First-principles data

Formula  Symmetry  Case  Functional  Remark  Result  experiment
PbTi2HfS6  P4/mmm  -  PET-OMAD-S (machine-learned potential)  -  E_form -0.82 eV atom⁻¹  -
TiHf₂NbO₈  P2, monoclinic  +1.5% uniaxial strain along [010]  r2SCAN  doubtful: the average over energy may be far from the value at the Fermi level itself, and can even change the other way  DOS near EF (about ±0.4 eV) 0.220 states/eV per atom; near-EF spin polarization 81.55 %  -
AuNiPdSn  P3m1, trigonal  +2.4% biaxial strain in the (11-20) plane  PBEsol  -  DOS near EF (about ±0.2 eV) 0.503 states/eV per atom; Fermi-surface average of vF 4.712 10⁵ m/s; energy relative to the unstrained structure 4.207 meV/atom; direction-averaged in-plane stress σip (positive for tension) 1.548 GPa  -
Fe₂NF  R-3m, rhombohedral  -  PBEsol  -  lattice constant a 2.914 Å; length of lattice vector c 16.76 Å; density 5.847 g/cm³; average nearest-neighbour interatomic distance 1.902 Å  -
Ba₂YInSe₅  Cmc2₁, orthorhombic  +1% biaxial strain in the (001) plane, other dimensions held  r2SCAN  -  harmonic mean of the directional hole effective masses 0.605 mₑ; energy relative to the unstrained structure 1.438 meV/atom; direction-averaged in-plane stress σip (positive for tension) 0.844 GPa  -
RbMn₃NbO₉  Pmn2₁, orthorhombic  -  PBE+U  -  maximum local spin moment 3.390 μB  -
Ba₂TiRuO₆  P4/mmm, tetragonal  -3% biaxial strain in the (001) plane, other dimensions held  PBEsol  doubtful  energy relative to the unstrained structure 35.51 meV/atom  -
PbSnSTe  Pmmn, orthorhombic  +2.4% uniaxial strain along [001]  PET-OMat-S (machine-learned potential)  -  cell volume per atom 30.3 Å³/atom  -
HfTiTaN3  P3m1  -  PBE  -  density 11.61 g/cm³; average nearest-neighbour interatomic distance 2.190 Å; lattice constant a 3.123 Å; length of lattice vector c 7.608 Å; ⟨d⟩ from the Ta site to its 6 NNs 2.211 Å  -
Ti₃VO₈  P-4m2, tetragonal  +1.5% uniaxial strain along [001]  MACE-MPA-0 (machine-learned potential)  -  energy relative to the unstrained structure 0.801 meV/atom; uniaxial stress σ (positive in tension) 1.410 GPa  -
Bi₂SeTe₂  -  free-standing 2D crystal  r2SCAN  -  lowest Γ-point phonon frequency excluding acoustic modes (imaginary reported as negative) 36.99 1/cm  -
Cd₂ZnS₃  I-4m2, tetragonal  +1.5% biaxial strain in the (001) plane  Stillinger-Weber (force field)  -  cell volume per atom 23.4 Å³/atom  -
AgAu₂Bi  F-43m, cubic  -  PBE  -  cell volume per atom 21.1 Å³/atom  -
HfSSe  P3m1, trigonal  -  rev-vdW-DF2  -  lowest Γ-point phonon frequency excluding acoustic modes (imaginary reported as negative) 106.6 1/cm  -
TiTa5Ru6  P2/m  -1% biaxial strain in the (010) plane  MACE-MPA-0 (machine-learned potential)  -  cell volume per atom 15.7 Å³/atom  -
HYO₂  Pmn2₁, orthorhombic  -  WC  without LO-TO splitting  highest Γ-point phonon frequency 2444 1/cm  -
K₄LiInF₈  C2/m, monoclinic  -  LDA  doubtful: it includes the strain energy of another functional's geometry  E_form -2.91 eV atom⁻¹  -
PtAg₂H₂  Immm, orthorhombic  +0.75% uniaxial strain along [010]  PET-MAD-S 1.6 (machine-learned potential)  -  energy relative to the unstrained structure 0.100 meV/atom; uniaxial stress σ (positive in tension) 0.362 GPa  -
Cu₂O  Pn-3m, cubic  -  r2SCAN+D4  -  cell volume per atom 12.7 Å³/atom  volume 12.96 Å³/atom (diffraction)
HfTiGe₂  R-3m, rhombohedral  -  PET-OMAD-S (machine-learned potential)  -  bulk modulus 115 GPa  -
ScIn2P2As  P-6m2  -  optB88-vdW  -  DOS near EF (about ±0.2 eV) 0.130 states/eV per atom  -
Mg₄GeSiO₈  P3m1, trigonal  -1.6% uniaxial strain along [0001]  rigid-ion Morse (force field)  -  energy relative to the unstrained structure 2.438 meV/atom; uniaxial stress σ (positive in tension) -4.368 GPa  -
PtHg₂  P4/mmm, tetragonal  -3% uniaxial strain along [110]  PET-MAD-S 1.6 (machine-learned potential)  -  energy relative to the unstrained structure 2.457 meV/atom; uniaxial stress σ (positive in tension) -1.167 GPa  -
HfZr  Cmmm  -  PBE  without LO-TO splitting  highest Γ-point phonon frequency 84 1/cm  -